crystal	symmetry	system	functional	remark	result	measured
La2Pt4InCd3	P-4m2	-	r²SCAN	-	mass per unit volume 11.23 g cm⁻³; average distance from each atom to its closest neighbor 2.812 Å; unit-cell parameter a 4.309 Å; unit-cell edge length c 12.03 Å; average distance from the Cd site to its first coordination shell 2.707 Å	-
PbCd2SeTe2	P3m1	at 1 GPa	r²SCAN	-	directional harmonic mean hole mass ⟨1/m_h*⟩⁻¹ 0.360 m0	-
NiAuAgIn2	P3m1	-	r²SCAN	-	E_form -0.08 eV/atom	-
TaV3Co4Ge4	Pm	-	r²SCAN	-	unit-cell parameter a 6.094 Å; lattice parameter b 3.652 Å; unit-cell edge length c 6.952 Å; mass per unit volume 9.230 g cm⁻³; average distance from each atom to its closest neighbor 2.385 Å	-
MoCr3Al2C2	P3m1	-	HSEsol+SOC	-	V/N 11.1 A^3/atom	-
Ti4PbC2Se	P-6m2	-	PET-OMat-S (machine-learned potential)	-	V/N 14.7 A^3/atom	-
NbAu	P4/mmm	-1% biaxial strain in the (001) plane	v2-sregTM	-	density of states N(E) averaged over approximately E_F ± 0.2 eV 0.891 states/eV per atom; average Fermi velocity 5.267 10⁵ m/s	-
Ni3Sn	P63/mmc	-	DFT-LDA	-	density of states N(E) averaged over approximately E_F ± 0.2 eV 0.617 states/eV per atom	-
InCrBF6	P1	spins parallel	GGA-PBEsol	-	magnetic moment 0.44 μB per atom	-
Pb2CoNbO6	Fm-3m	-	PET-OMat-S (machine-learned potential)	-	V/N 12.5 A^3/atom	-
Ti3VWN5	R3m	-	HSEsol	-	theoretical energy band gap 0.00 eV	-
CaZnAsI	R-3m	+1.8% shear strain between [1-100] and [0001]	r²SCAN+D4	-	directional harmonic mean hole mass ⟨1/m_h*⟩⁻¹ 0.317 m0	-
In2SnTe	Pmn21	-	PET-OMAD-S (machine-learned potential)	without LO-TO splitting	top zone-centre optical mode 186 cm-1	-
In3GaBi4	R-3m	-	GGA-PBEsol	-	density of states N(E) averaged over approximately E_F ± 0.2 eV 0.620 states/eV per atom	-
ZrRhAl	P-62m	-	HSE	-	E_form -1.04 eV/atom	-
MnFe3Si4	R3	-	v2-sregTM	-	magnetic moment 0.12 μB per atom	-
KAlSe2	I4/mcm	-	r²SCAN	-	V/N 26.1 A^3/atom	-
post-perovskite Fe2O3	Cmcm	-2.4% biaxial strain in the (010) plane	r²SCAN	-	longest O bond length in the first coordination shell 2.014 Å; relative change in the (010) interplanar spacing 1.386 %	-
Ir2RhCo4Ni	P4/mmm	-	HSE	-	magnetic moment 1.50 μB per atom	-
Pb6SSe4Te	P3m1	-1.2% biaxial strain in the (0001) plane	LAK	-	theoretical energy band gap 0.82 eV	-
PtMoS4	C2/m	-	rev-vdW-DF2	-	V/N 18.5 A^3/atom	-
TaPtS4	P2/m	at 1 GPa	HSE03	-	theoretical energy band gap 0.00 eV	-
KLaO2	P63/mmc	at 10 GPa	PET-OMat-S (machine-learned potential)	-	V/N 16.8 A^3/atom	KLaO2 (R-3m) at ambient pressure: volume = 18.49 Å³/atom (diffraction)
C18H18Br2N2O2	P-1	at 1 GPa	HSE06+D3(BJ)	-	frequency of the lowest Γ-point optical mode (negative values denote imaginary frequencies) 41.64 cm-1	-